Simulation summary

BaMgCdSe3 (space group Cmcm) | r²SCAN+rVV10 | computed energy gap: 2.42 eV
YScO3 (space group Ibca) | DD-RSH-CAM with spin-orbit coupling | computed energy gap: 6.93 eV [measured: YScO3 (amorphous): band gap 6.0 eV (film)]
S3 Tl2 (space group P6_1) | HSE06 | computed energy gap: 1.17 eV
Ag1 Al2 La1 (space group Cmcm) | r²SCAN | computed energy gap: 0.00 eV
Ag1 As1 S1 (space group Pnma) | HSE06 | computed energy gap: 0.60 eV
Mg1 O4 Ru1 (space group P2/c) | HSE06 | computed energy gap: 1.40 eV
ZnAl2Te4 (space group I-4) | G0W0 with spin-orbit coupling | computed energy gap: 2.68 eV
Bi8 La1 Lu7 O32 (space group I4) | B3LYP | computed energy gap: 2.39 eV
La1 Pt1 Sr1 (space group Pnma) | r²SCAN | computed energy gap: 0.00 eV
HfSnO4 (space group Cmmm) | evGW0 | computed energy gap: 4.97 eV
Cu4 Te4 Ti1 (space group R3m) | r²SCAN | computed energy gap: 0.00 eV
beta-NaAlO2 | r²SCAN+rVV10 | computed energy gap: 4.61 eV
BaNb2O6 (space group Pmma) | r²SCANh | computed energy gap: 3.35 eV [measured: BaNb2O6 (C2221): band gap 3.77 eV (powder, diffuse reflectance)]
I6 Li1 Mn2 (space group P-31m) | HSE06 | computed energy gap: 0.00 eV
N3 Ta1 Zn2 (space group Cmc2_1), spin-restricted | HSE06 | computed energy gap: 0.09 eV [measured: N3 Ta1 Zn2 (alloy, P63mc): band gap 2.4 eV (film, UV-Vis absorption)]
BiGeTe3 (space group R-3) | HSE06 | computed energy gap: 0.89 eV
In2Se3 (space group P-3m1) | DD-r²SCANH with spin-orbit coupling | computed energy gap: 0.80 eV [measured: In2Se3 (phase not stated): band gap 1.3 eV (indirect, bulk)]
monoclinic NaNiO2 | HSE06 | computed energy gap: 2.43 eV
CdZn4S5 (space group R3m) | DD-r²SCANH with spin-orbit coupling | computed energy gap: 3.22 eV [measured: CdZn4S5 (alloy, F-43m): band gap 3.25 eV (film, 190 nm, optical absorption)]
Mg2 Ni3 O8 (space group C2/m) | HSEsol | computed energy gap: 2.70 eV
Sr3B2S6 (space group C2/c) | HSE06 | computed energy gap: 3.26 eV
Li5 Rh1 Zn2 (space group Pbam) | r²SCAN | computed energy gap: 0.00 eV
Cu1 S3 Ta1 (space group Pnma) | HSE06 | computed energy gap: 1.13 eV [measured: band gap 1.24 eV (photoluminescence)]
Sc2S3-type Lu2Se3 | r²SCAN | computed energy gap: 1.63 eV